Formula	Symmetry	measured	Theory	Cell volume per atom [Å³/atom]
BaGaSbF	P4/nmm	-	PET-MAD-S 1.6 (machine-learned potential)	24.8
Hf4MoGe3	I4/mcm	-	GGA-PBEsol	17.5
Zr₄C₂O	C2/m	-	GGA-PBEsol	14.1
MnFe₂Ni₃	Amm2	-	GGA-PBEsol	10.9
HfTiV10	C2/m	-	PET-OMAD-S (machine-learned potential)	13.9
B2 ScAl	Pm3̄m	-	r²SCAN	19.2
Sc₂Ni₂In	P4/mbm	-	r²SCAN	16.9
V₄FeCo₃Pt₂Ni₆	C2	-	MACE-MPA-0 (machine-learned potential)	12.1
Cu₃NiSe₄	P4̄3m	-	GGA-PBEsol	19.0
ScIn₂AlN₄	R3m	-	r²SCAN	11.2
TlTaOBr₄	C2	-	rev-vdW-DF2	27.1
RhAsS	Pmn2₁	-	MACE-MPA-0 (machine-learned potential)	17.2
Ca3Sc2HfAs6	C2/m	-	GGA-PBEsol	22.4
Hf4TeS3H4Br4	R3m	-	rev-vdW-DF2	18.6
Cd₅STe₃Se	Cm	-	GGA-PBEsol	24.5
Ta₅W	P4/mmm	-	EAM (force field)	17.6
LiPtSn	F4̄3m	-	r²SCAN	19.5
Ti4ZnGeC2	P-6m2	-	GGA-PBEsol	13.2
CaY₅Ru₄	P4/mmm	-	MACE-MPA-0 (machine-learned potential)	23.4
LiTaNb₂O₈	P1̄	-	r2SCAN+rVV10	11.3
Ba₃AsPO₂Se₆	P3m1	-	r²SCAN	28.7
Tl₈Ga	C2/m	-	r²SCAN	28.9
SnTiO3	P21/m	-	SevenNet-l3i5 (machine-learned potential)	15.3
Ag₃PO₃	R3c	-	WC	13.3
InVO4	Cmcm	volume = 13.53 Å³/atom (diffraction)	GAM	14.3
WPt3	P63/mmc	-	r2SCAN+D3(BJ)+SOC	15.1
Y₂FeNiGe₄	Amm2	-	GGA-PBEsol	17.3
CuNi₃Al₆	Amm2	-	r²SCAN	12.7
Ni₆AuAg₃In₂	P3m1	-	GGA-PBEsol	15.5
NaLiZnTe2	P3m1	-	r²SCAN	26.2
K₂Li₂SnTe₄	Fmm2	-	MACE-MPA-0+D3(BJ) (machine-learned potential)	30.9
Mo₂SSeTe₂	C2/m	-	PET-MAD-S 1.6+D3(BJ) (machine-learned potential)	22.4